Benchmark for CaAuIn2 (Cmcm)

### Volume
| source | value | notes |
|---|---|---|
| experiment | 23.29 Å³/atom | diffraction |
| optB86b-vdW | 23.56 Å³/atom | calculated |
| PBEsol | 23.08 Å³/atom | calculated |
| r2SCAN+rVV10 | 23.24 Å³/atom | calculated |
| r2SCAN | 23.64 Å³/atom | calculated |
| PBE | 24.41 Å³/atom | calculated |
| HSE06 | 23.83 Å³/atom | calculated |
| MACE-MPA-0 (machine-learned potential) | 24.5 Å³/atom | calculated |

### Resistivity at 300 K
| source | value | notes |
|---|---|---|
| experiment | 25 μΩ cm | 295 K |
| r2SCAN | 15 μΩ cm | calculated |
| PBEsol + spin-orbit coupling | 17 μΩ cm | calculated |

### Band gap
| source | value | notes |
|---|---|---|
| experiment | 0 eV | metallic, no gap |
| v2-sregTM | 0.00 eV | calculated |
| optB86b-vdW | 0.00 eV | calculated |
| r2SCAN+rVV10 | 0.00 eV | calculated |
| optB88-vdW | 0.00 eV | calculated |
| PBE | 0.00 eV | calculated |
| HSE06 | 0.00 eV | calculated |
| PBEsol | 0.00 eV | calculated |
| vdW-DF-cx | 0.00 eV | calculated |
| r2SCAN | 0.00 eV | calculated |
| HISS+SOC | 0.00 eV | calculated |